DFT results

cubic Gd3Ga5O12 (gadolinium gallium garnet) [No. 230] by BEEF-vdW -> bulk modulus 146 GPa [experimental value: bulk modulus = 172 GPa (garnet, single crystal, 298 K, from single-crystal stiffnesses)]
B1 cesium fluoride, geometry: r2SCAN by RPA -> bulk modulus 27 GPa [experimental value: bulk modulus = 23.89 GPa (NaCl structure, 298 K, from single-crystal elastic constants)]
titanium tin carbide MAX phase [No. 194] by DFT-PBE -> bulk modulus 135 GPa [experimental value: bulk modulus = 152 GPa (MAX phase)]
hcp Cd [P63/mmc] by HSEsol, Reuss's bound, as under hydrostatic pressure -> bulk modulus 54 GPa [experimental value: bulk modulus = 46 GPa (hcp, isothermal)]
cubic C (carbon) [No. 227], geometry: r2SCAN by AFQMC, under hydrostatic pressure (remark: in a supercell of 8 atoms, carried to the infinite crystal by the RPA) -> bulk modulus 453 GPa [experimental value: bulk modulus = 446 GPa (diamond)]
monoclinic InNbO4 (indium niobate) [No. 13] by LAK -> bulk modulus 175 GPa [experimental value: bulk modulus = 179 GPa (wolframite)]
body-centered cubic vanadium by r2SCAN+D4 -> bulk modulus 197 GPa [experimental value: bulk modulus = 154 GPa (isothermal, pressure derivative fixed from ultrasonics, diamond anvil cell XRD)]
alpha-bismuth triborate [No. 5] by revTPSS, Reuss's bound, as under hydrostatic pressure -> bulk modulus 24 GPa [experimental value: bulk modulus = 38 GPa (high-pressure powder XRD)]
rock-salt magnesium sulfide by r2SCAN+D3 -> bulk modulus 83 GPa [experimental value: bulk modulus = 78.9 GPa (powder, high-pressure equation of state)]
hexagonal Bi2Ge3O9 [No. 176] by HSEsol -> bulk modulus 48 GPa
chalcopyrite copper gallium sulfide, geometry: r2SCAN by AFQMC, under hydrostatic pressure (remark: in a supercell of 8 atoms, carried to the infinite crystal by the RPA) -> bulk modulus 88 GPa [experimental value: bulk modulus = 96 GPa (gallite, isothermal, static compression)]
A15 trichromium silicide by DFT-PBEsol -> bulk modulus 268 GPa